First-principles data

With optB88-vdW, we obtain for P4RuSi4 (P1, triclinic) a calculated widest band gap in the vicinity of the Fermi level of 1.467 eV and a calculated E_LUMO − E_HOMO of 1.467 eV. As measured, it has an optical gap of 1.9 eV (at an unstated temperature, by diffuse reflectance).